DFT results

r2SCAN run on rhombohedral La₃O₆Rh (space group R3̄, rhombohedral) finished: calculated band-gap energy = 1.73 eV
HSE06 run on BiOI (space group P4/nmm) finished: calculated band-gap energy = 2.32 eV; vs measured: band gap = 1.83 eV (tetragonal, powder, UV-vis diffuse reflectance)
HSE06 run on cubic BrMoS (space group F4̄3m, cubic) finished: calculated band-gap energy = 1.79 eV
HSE06 run on Na8Al6Si6O25 (space group R3) finished: calculated band-gap energy = 3.10 eV